Computed values

crystal; symmetry; case; functional; result; experiment
barium indium oxide; C2/m; Ba-site K, doped with 25% potassium; HSE; "calculated largest energy gap near the Fermi level 2.409 eV; calculated E_gap (HOMO-LUMO) 2.409 eV; total spin moment per cell 1 μ_B; max. atomic spin moment ms 0.552 μ_B"; Ba2In2O5 (Ima2): optical gap 2.94 eV (at an unstated temperature, by diffuse reflectance spectroscopy, on a polycrystal)
fergusonite yttrium orthoniobate; -; Nb-site Cu, site fraction 1/4; HSE; "unit cell dimension a 6.841 angstrom; b 10.87 angstrom; c 4.983 angstrom; mean dopant–neighbour distance over the 4 closest atoms 1.860 angstrom; relative change in volume per atom -2.248 %"; -
CsRbHgTe; F-43m; neutral Cs antisite on the Rb site, 32-atom supercell, referenced to the pure elements; SCAN+rVV10; defect formation enthalpy ΔHf -0.09 eV; -
SrAuP; P63/mmc; (11-20) surface, 8.6 Å film; PET-OMat-S (machine-learned potential); specific surface energy 0.71 J/m^2; -